First-principles data

rVV10 gives AlCu₂Mn Heusler alloy a unit cell dimension a of 5.942 Å. When it is measured, a = 5.95 Å (L21, 298 K).
MS2 predicts that cubic Laves phase Al₂Lu has a unit cell dimension a of 7.688 Å. When it is measured, a = 7.744 Å (powder XRD).